{"compound": "tetragonal ZrPt2", "space_group": "I4/mmm, #139", "method": "r²SCAN", "ε″ (interband, 3 eV)": 18, "ε″ (interband, 5 eV)": 12}
{"compound": "Rb3LuV2O8", "space_group": "P-3m1", "method": "r²SCAN shifted to the HSE06 gap", "static refractive index n(0)": 1.84, "optical permittivity ε_opt": 3.38, "optical constant n at 589 nm": 1.88, "Δn(λ → ∞)": 0.044, "birefringence at 589 nm": 0.046, "Abbe coefficient": 30}
{"compound": "orthorhombic Cu3VTe2S2", "space_group": "Cmm2, #35", "method": "r²SCAN", "K/G": 1.67, "longitudinal sound velocity [km s⁻¹]": 3.78, "transverse acoustic velocity [km s⁻¹]": 2.18, "Debye-averaged speed of sound [km s⁻¹]": 2.42, "Debye characteristic temperature [K]": 256, "minimum lattice thermal conductivity [W/(m K)]": 0.57}
{"compound": "tetragonal U3Fe2C5", "space_group": "I4/mmm, #139", "method": "r²SCAN", "remark": "metallic, and in good metals electrons carry most of the heat", "K/G": 2.54, "longitudinal sound velocity [km s⁻¹]": 4.75, "transverse acoustic velocity [km s⁻¹]": 2.41, "Debye-averaged speed of sound [km s⁻¹]": 2.71, "Debye characteristic temperature [K]": 348, "minimum lattice thermal conductivity [W/(m K)]": 0.99}
{"compound": "Au2MnAl", "space_group": "Fm-3m", "method": "r²SCAN", "remark": "metallic, and in good metals electrons carry most of the heat", "K/G": 5.32, "longitudinal sound velocity [km s⁻¹]": 3.69, "transverse acoustic velocity [km s⁻¹]": 1.43, "Debye-averaged speed of sound [km s⁻¹]": 1.62, "Debye characteristic temperature [K]": 191, "minimum lattice thermal conductivity [W/(m K)]": 0.57}
{"compound": "Y4PtGa12", "space_group": "Im-3m", "method": "r²SCAN", "ε″ (interband, 3 eV)": 17, "ε″ (interband, 5 eV)": 8.5}
{"compound": "orthorhombic K2B4O5(OH)4", "space_group": "Pbcn, #60", "method": "HSE", "calculated E_gap [eV]": 7.03}
{"compound": "tetragonal TaPd5Al4", "space_group": "P4/mmm, #123", "method": "r²SCAN", "real permittivity ε′ at 633 nm": -8.6, "optical dielectric constant (imaginary part, 633 nm)": 8.6}
{"compound": "monoclinic SrLaAgTe3", "space_group": "P21/m, #11", "method": "r²SCAN+rVV10", "electron occupation of the 4d subshell per silver atom": 9.9, "band center ε_4d − E_VBM of occupied Ag states [eV]": -4.05, "electron occupation of the 5d subshell per lanthanum atom": 1.9, "electron occupation of the 4f subshell per lanthanum atom": 0.2, "band center ε_4f − E_VBM of occupied La states [eV]": -1.25, "electron occupation of the 5s subshell per tellurium atom": 1.8}
{"compound": "rhombohedral Sr2NH", "space_group": "R-3m, #166", "method": "r²SCAN", "K_0 [GPa]": 44}
{"compound": "orthorhombic Ba2As2S5", "space_group": "Pca21, #29", "method": "HSE", "calculated smallest direct gap [eV]": 2.01, "calculated band gap including spin-orbit coupling [eV]": 2.01, "observed": "band gap 2.02 eV (powder, diffuse reflectance)"}
{"compound": "K5Ti3F14", "space_group": "P4/mnc", "method": "HSE", "calculated E_gap [eV]": 3.15}